Computed values

Within DFT (PBEsol), the (001) surface of rock-salt PbTe in Fm-3m (12.9 Å film) is found to have a calculated electronic band gap of 0.95 eV. Experiment gives bulk PbTe (rock salt, Fm-3m) a band gap of 0.19 eV (4 K, earlier experiment). Within PW91, a neutral fluorine monovacancy (site 1 of 3) in Mg$_{3}$FeF$_{8}$ in Cmmm (24-atom cell, μ$_{i}$ = μ$_{i}$(pure element)) (remark: doubtful: it includes the strain energy of another functional's geometry) is found to have an E$_{f}$ of 5.77 eV. Within DFT (PBEsol), antimony on the germanium site in spinel nickel orthogermanate (1 out of 4) is found to have a cell parameter a of 8.293 Å, an average distance from the dopant site to its 4 nearest neighbors of 2.007 Å and a volumetric strain based on volume per atom of 3.466 %. The (111) surface of cubic SrF2 in Fm-3m (16.9 Å film) was studied in PW91 (remark: doubtful: it includes the strain energy of another functional's geometry), where its surface formation energy equals 0.35 J/m^2. Experiment gives it a surface energy of 0.43 J/m² (single crystal, (111) face, cleavage). Within DFT (r2SCAN), Al5P2As3 in Imm2 (remark: doubtful) is found to have a CBM effective mass of 0.34 m₀. Within PET-OMat-S (machine-learned potential), the (001) surface of C54 TiSi2 in Fddd (10.6 Å film) is found to have a surface formation energy of 1.71 J/m^2. Within DFT (PBEsol), hcp scandium in P6$_{3}$/mmc is found to have a V/N of 23.6 Å³/atom. Experimentally, Sc (P63/mmc) has a volume of 24.81 Å³/atom (diffraction). Within DFT-LDA, the (100) surface of ZrO2 in P42/nmc (7.2 Å film) is found to have an IP of 6.21 eV. Within DFT (PBEsol), CuZnS4 in P21/c is found to have a bulk elastic modulus of 92 GPa. ordered MoTe$_{1.5}$S$_{0.5}$ in Cm was studied in rev-vdW-DF2, where its mean interlayer spacing ⟨d⟩ equals 6.945 Å. Within GFN1-xTB (tight binding), phosphorus on the germanium site (site 8 of 9) in ordered Sn$_{0.1}$Ge$_{0.9}$ in Cm (1 out of 27) is found to have an average DOS within approximately ±0.4 eV of the Fermi level of 0.147 states/eV per atom. Neutral antisite germanium on the arsenic sublattice in a sheet of GeAsSe (24-atom supercell) was studied in HSE06@PBE, where its electron affinity equals 4.74 eV. Within DFT (PBE), a (001)-oriented surface of rock-salt gadolinium(III) nitride (thickness t = 15.0 Å) is found to have an average DOS within approximately ±0.2 eV of the Fermi level of 0.016 states/eV per atom and a highest spin magnetic moment among all atomic sites of 6.804 μ_B. Within DFT (PBE), a neutral nitrogen monovacancy (site 4 of 8) in ordered Ge$_{1.5}$Si$_{1.5}$N$_{4}$ in Pm (28-atom cell, μ$_{i}$ = μ$_{i}$(pure element)) is found to have an E$_{f}$ of 2.27 eV. Neutral copper in an interstitial position in BaClBr in P4/nmm (24-atom supercell) was studied in DFT-LDA (remark: doubtful), where its total magnetic moment per cell equals 0.000 μ_B and its highest spin magnetic moment among all atomic sites equals 0.000 μ_B. Within PET-OMAD-S (machine-learned potential), the (0001) surface of Zr3C2 in R-3c (8.0 Å film) is found to have a surface formation energy of 0.67 J/m^2.